Calculated properties

When tetragonal HfIn2Rh4Si (space group P4/mmm) is calculated with DFT (PBEsol), the volume per atom is 15.4 Å^3/atom.
We ran DFT (r2SCAN) on orthorhombic PtRuTa2 (space group Cmmm) (uniaxial [001] strain of -0.8%) and found that its volume per atom is 16.0 Å^3/atom.
When monoclinic Cu4GeNi2O10Si (space group Cm) (uniaxial [001] strain of +1.5%) is calculated with DFT (PBEsol) (remark: doubtful), the volume per atom is 11.4 Å^3/atom.
Experiment gives HLiO (P4/nmm) a volume of 9.08 Å³/atom (diffraction). We ran DFT (PBEsol) on rhombohedral HLiO (space group R3m) and found that its volume per atom is 7.5 Å^3/atom.
When monoclinic Ge3Nb2Si3Ta (space group C2) is calculated with SOGGA11, the volume per atom is 15.9 Å^3/atom.
We ran DFT (PBEsol) on Cd6S5Te (space group R3) (at 3 GPa) and found that its volume per atom is 25.0 Å^3/atom.
We ran hybrid DFT (HSE06) on TiZnAl (space group P63/mmc) (-2% uniaxial strain along [1-100]) and found that its volume per atom is 15.2 Å^3/atom.
When monoclinic HIOSr (space group C2/m) is calculated with SevenNet-l3i5 (machine-learned potential), the volume per atom is 24.7 Å^3/atom.
We ran PET-MAD-S 1.6 (machine-learned potential) on ZrIr6Al (space group P4/mmm) (-2% uniaxial strain along [001]) and found that its volume per atom is 14.7 Å^3/atom.
Measurements on Cu3PSe4 (Pmn21) find a volume of 20.39 Å³/atom (diffraction). We ran PET-OMAD-S (machine-learned potential) on tetragonal Cu3PSe4 (space group I-42m) and found that its volume per atom is 20.0 Å^3/atom.
We ran WC on orthorhombic Mg3Se2Te (space group Immm) and found that its volume per atom is 22.6 Å^3/atom.
When rhombohedral BGa4P5 (space group R3m) is calculated with PET-OMat-S (machine-learned potential), the volume per atom is 19.0 Å^3/atom.
When monoclinic Mg6SeTe5 (space group C2/m) is calculated with DFT (r2SCAN), the volume per atom is 25.3 Å^3/atom.
When orthorhombic Al2CoCu2Ru (space group Fmm2) is calculated with r²SCAN+rVV10, the volume per atom is 13.0 Å^3/atom.
When tetragonal LaNiRuSi2 (space group P4/nmm) is calculated with DFT (r2SCAN), the volume per atom is 16.9 Å^3/atom.
When tetragonal AsMgRb (space group P4/nmm) is calculated with rSCAN, the volume per atom is 28.7 Å^3/atom.
When La2CrRu3P4 (space group P-4m2) is calculated with DFT (PBEsol), the volume per atom is 16.5 Å^3/atom.
We ran DFT-LDA on cubic TlY3 (space group Pm-3m) and found that its volume per atom is 26.3 Å^3/atom.
When tetragonal CrGa5Y (space group P4/mmm) (without spin polarization) is calculated with DFT (r2SCAN), the volume per atom is 17.7 Å^3/atom.
When Pt8Al (space group I4/mmm) (-2% uniaxial strain along [001]) is calculated with DFT-LDA, the volume per atom is 14.6 Å^3/atom.
As measured, Ca2In (Pnma) has a volume of 32.53 Å³/atom (diffraction). When Ca2In (space group P-62m) is calculated with MACE-MPA-0 (machine-learned potential), the volume per atom is 33.4 Å^3/atom.
When rhombohedral MoN5Zr4 (space group R-3m) is calculated with DFT (r2SCAN), the volume per atom is 11.7 Å^3/atom.
We ran EAM (force field) on orthorhombic Al6TiW2 (space group C222) (at p = 3 GPa) and found that its volume per atom is 16.8 Å^3/atom.
In the lab, AsGa (F-43m) shows a volume of 22.59 Å³/atom (diffraction). We ran PET-OMAD-S (machine-learned potential) on wurtzite AsGa and found that its volume per atom is 22.7 Å^3/atom.